DFT results

AlAsINa in Fmmm, ε<sub>biaxial</sub> = +1%, strain plane (010) in the ordered-cell basis; PBE; calculated widest gap near the Fermi level 1.057 eV; calculated gap between filled and empty levels 1.057 eV
GeO<sub>4</sub>Si in P-42<sub>1</sub>m; PBEsol; calculated widest gap near the Fermi level 2.975 eV; calculated gap between filled and empty levels 2.975 eV
monoclinic HfO2 in P21/c, neutral O interstitial, 24-atom cell; RPBE; calculated widest gap near the Fermi level 3.638 eV; calculated gap between filled and empty levels 3.638 eV; vs observed: undoped HfO2 (P21/c): band gap 5.9 eV
laffittite (AgAsHgS<sub>3</sub>); PBE+D3(BJ); calculated widest gap near the Fermi level 1.245 eV; calculated gap between filled and empty levels 1.245 eV; vs observed: band gap 1.9 eV (powder)
Al<sub>7</sub>GaN<sub>8</sub> in Pm, neutral N-site vacancy (VN) (site 3 of 8), cell size N<sub>atoms</sub> = 32; HSE06; calculated widest gap near the Fermi level 3.093 eV; calculated gap between filled and empty levels 0.000 eV
Ge<sub>3</sub>SiSn<sub>2</sub> in P3m1; HSE03; calculated widest gap near the Fermi level 0.277 eV; calculated gap between filled and empty levels 0.277 eV
Al<sub>3</sub>N<sub>4</sub>Sc in Pm-3m; PBE; calculated widest gap near the Fermi level 2.129 eV; calculated gap between filled and empty levels 2.129 eV
F<sub>4</sub>HgMg in Cmmm, -0.8% biaxial strain in the (100) plane, {110} in the parent tetragonal cell; HSE06@PBE; calculated widest gap near the Fermi level 4.147 eV; calculated gap between filled and empty levels 4.147 eV
cubic SZn, N-on-S substitution (NS), 25% N substitution; HSE06; calculated widest gap near the Fermi level 2.497 eV; calculated gap between filled and empty levels 0.000 eV; vs observed: SZn (sphalerite, F-43m): band gap 3.8 eV (p-type)
Ba2F2BrCl in P4mm; PBE; calculated widest gap near the Fermi level 5.085 eV; calculated gap between filled and empty levels 5.085 eV
Na<sub>3</sub>O<sub>4</sub>Sb in P-43n, P-on-Sb substitution (PSb), on 1 of 4 sublattice sites; r²SCAN; calculated widest gap near the Fermi level 2.871 eV; calculated gap between filled and empty levels 2.871 eV
Cd<sub>2</sub>HgSe<sub>3</sub> in P3m1, neutral Cd antisite on the Hg site (CdHg), cell size N<sub>atoms</sub> = 24; PBE+D3(BJ); calculated widest gap near the Fermi level 0.261 eV; calculated gap between filled and empty levels 0.261 eV
Pb<sub>2</sub>S<sub>3</sub>Se<sub>3</sub>Sn<sub>4</sub> in Pm, neutral Sn-site vacancy (VSn) (site 4 of 4), cell size N<sub>atoms</sub> = 24; PBE; calculated widest gap near the Fermi level 0.214 eV; calculated gap between filled and empty levels 0.000 eV
N<sub>2</sub>OSi<sub>2</sub> in Cmc2<sub>1</sub>; HSE06@PBE; calculated widest gap near the Fermi level 6.398 eV; calculated gap between filled and empty levels 6.398 eV
Al<sub>2</sub>As<sub>3</sub>Ga<sub>2</sub>Sb in Amm2; PBE0@PBE; calculated widest gap near the Fermi level 1.764 eV; calculated gap between filled and empty levels 1.764 eV
MgAl2S2Se2 in R-3m, Cl substituting for Se, under -2.4% of biaxial strain in the (0001) plane (on the ordered crystal's own axes), 1 in 8; revPBE+D3(BJ); calculated widest gap near the Fermi level 0.826 eV; calculated gap between filled and empty levels 0.000 eV
GaInN<sub>4</sub>Sc<sub>2</sub> in P3m1, neutral Ga antisite on the In site (GaIn), cell size N<sub>atoms</sub> = 32; B3LYP; calculated widest gap near the Fermi level 2.991 eV; calculated gap between filled and empty levels 2.991 eV
Ruddlesden-Popper Ba<sub>2</sub>O<sub>4</sub>Pb in I4/mmm, F-on-O substitution (FO) (2-fold site), 25% F substitution; LDA (remark: doubtful); calculated widest gap near the Fermi level 0.363 eV; vs observed: undoped Ba2O4Pb (tetragonal, I4/mmm): band gap 1.7 eV (powder)
KRb2Au3Sb2 in R-3m, no. 166; r2SCAN+rVV10; calculated widest gap near the Fermi level 1.353 eV; calculated gap between filled and empty levels 1.353 eV
ferroelectric LiNbO<sub>3</sub> in R3c, neutral Li-site vacancy (VLi), cell size N<sub>atoms</sub> = 40; PBE; calculated widest gap near the Fermi level 3.342 eV; calculated gap between filled and empty levels 0.000 eV; vs observed: undoped LiNbO3 (R3c): band gap 4.0 eV (approximate)
AlGa<sub>3</sub>N<sub>4</sub> in P3m1, C-on-N substitution (CN) (site 1 of 4), on 1 of 16 sublattice sites; LDA; calculated widest gap near the Fermi level 2.249 eV; calculated gap between filled and empty levels 0.000 eV; vs observed: Al0.25Ga0.75N (alloy, amorphous): optical gap 4.1 eV (film, from transmission cutoff near 300 nm, UV-visible transmission)
BiF<sub>6</sub>Na in Fm-3m, neutral Bi self-interstitial (Bi<sub>i</sub>), cell size N<sub>atoms</sub> = 32; r²SCAN; calculated widest gap near the Fermi level 4.138 eV; calculated gap between filled and empty levels 0.000 eV
Pb<sub>6</sub>S<sub>5</sub>Se in P-3m1, neutral Se antisite on the S site (SeS) (site 2 of 3), cell size N<sub>atoms</sub> = 36; HSE06@PBE; calculated widest gap near the Fermi level 0.593 eV; calculated gap between filled and empty levels 0.593 eV
NaH in I4/mmm, Sr substituting for Na, under +1% of biaxial strain in the (001) plane, 1 in 16; HSE06; calculated widest gap near the Fermi level 4.022 eV; calculated gap between filled and empty levels 0.000 eV